Computed values

At the rev-vdW-DF2+U level, magnesiocoulsonite (MgV2O4) (uniaxial strain ∥ [001]: +0.8%) (remark: not the ground state) shows an electronic DOS in a window of about ±0.4 eV centered on the Fermi energy of 0.464 states/eV per atom, a spin polarisation near the Fermi level of 100 % and a largest on-site spin moment of 1.894 μB. In the lab, MgV2O4 (Fd-3m) shows an ordered moment of 0.47 μB (for V, the component along c, at a low temperature, by neutron diffraction, on a single crystal).